compound & symmetry & case & measured & method & result \\
\hline
H$_{2}$CuSO$_{5}$ & P$\bar{1}$ & - & a = 5.028, b = 5.15, c = 7.561 Å (single crystal, 100 K, single-crystal X-ray diffraction, on the paper's own axes) & PBE+D3(BJ) & unit-cell parameter a 5.014 Å; cell length b 5.226 Å; c 7.646 Å \\
SnZnSi$_{2}$O$_{6}$ & C2/c & - & - & PBEsol & mean atomic volume 13 Å³/atom \\
orthorhombic BaF$_{2}$(010) & - & d$_{slab}$ = 8.2 Å & bulk BaF2 (fluorite, Fm-3m): band gap = 10.59 eV (low temperature) & PBE & calculated E$_{gap}$ 5.8 eV \\
L11 NiCu(11$\bar{2}$0) & R$\bar{3}$m & d$_{slab}$ = 7.4 Å & - & r2SCAN & DOS within ~0.2 eV of E$_{F}$ 0.755 states/eV per atom; near-E$_{F}$ spin polarization -60.19 %; maximum atom-resolved spin moment 0.684 μB \\